HSE06+D3(BJ) run on HfS3 (space group P21/m), Ge substituting for S (site 3 of 3), 1 in 24 finished: substitution energy = 4.9 eV
DFT-HSE06 run on CoPTe (space group Pmn21) (remark: doubtful: the average over energy may be far from the value at the Fermi level itself, and can even change the other way) finished: density of states within about 0.4 eV of the Fermi level = 0.107 states/eV per atom
DFT-r2SCAN run on Fe2Pd6Au(010) surface (space group Fmmm), slab thickness = 11.4 Å finished: mean distance to the nearest neighbour = 2.654 Å, distance between the film's outermost nuclei = 9.467 Å, shortest distance between two atoms = 2.607 Å
SOGGA run on HfAuAg (space group P4/mmm) (remark: doubtful: it includes the strain energy of another functional's geometry) finished: formation energy = -0.3 eV per atom
DFT-PBEsol run on ordered Mg0.4Cd0.2Zn0.4Se(11-20) surface (space group R3m), slab thickness = 6.2 Å finished: ionization potential = 5.7 eV
N12 run on Pd4Ag5 (space group I4/mmm), cadmium on the silver site (next to 6 Ag and 6 Pd), 1/15 substitution (remark: doubtful: it includes the strain energy of another functional's geometry) finished: substitution energy = -0.8 eV
r2SCAN+rVV10 run on sodium manganese pyrophosphate (Na2MnP2O7) (space group P-1), silver on the sodium site (5-fold site), 1/8 substitution (remark: doubtful: it includes the strain energy of another functional's geometry) finished: substitution energy = 3.5 eV
WC run on KRuO4 (space group I41/a) finished: density of states within about 0.4 eV of the Fermi level = 0.584 states/eV per atom, spin polarisation near the Fermi level = 44.05 %, largest spin moment on one atom = 0.488 μB [experimental value: ordered moment 0.57 μB (for Ru, estimated from a single weak magnetic reflection, at 3.5 K, by neutron diffraction, on a powder)]
DFT-PBEsol run on RbScIn2Cl6 (space group R3), lead on the indium site (site 2 of 2), 1/6 substitution finished: net spin moment of the cell = 1 μB, largest spin moment on one atom = 0.339 μB
GFN1-xTB (tight binding) run on Al5GaAsP5 (space group R3) finished: volume = 22 Å³ per atom
evGW0@r2SCAN run on sodium hydrogen sulfide (NaHS) (space group Pmc21) finished: median energy of the optical transitions = 10.55 eV
PET-OMat-S (machine-learned potential) run on BaZnGa2Al (space group I-4m2), neutral antisite aluminum on the gallium sublattice, 25-atom cell, chemical potentials of the pure elements finished: formation energy = 0.3 eV
WC run on MnFeAl2(110) surface (space group Fm-3m), slab thickness = 6.1 Å (remark: doubtful: it includes the strain energy of another functional's geometry) finished: surface energy = 2.1 J/m²
DFT-PBEsol run on Ca2PdAu(110) surface (space group Fm-3m), slab thickness = 7.5 Å finished: work function = 3.0 eV
DFT (LDA) run on AgSbS2 (space group P2/c), (010) surface, 11.4 Å film finished: calculated smallest direct gap = 0.750 eV [experimental value: bulk AgSbS2 (miargyrite, monoclinic, Cc): band gap 1.72 eV (powder, diffuse reflectance spectroscopy)]
DFT-PBEsol run on Cs2Po5(001) surface (space group C2/m), slab thickness = 5.3 Å finished: surface energy = 0.2 J/m²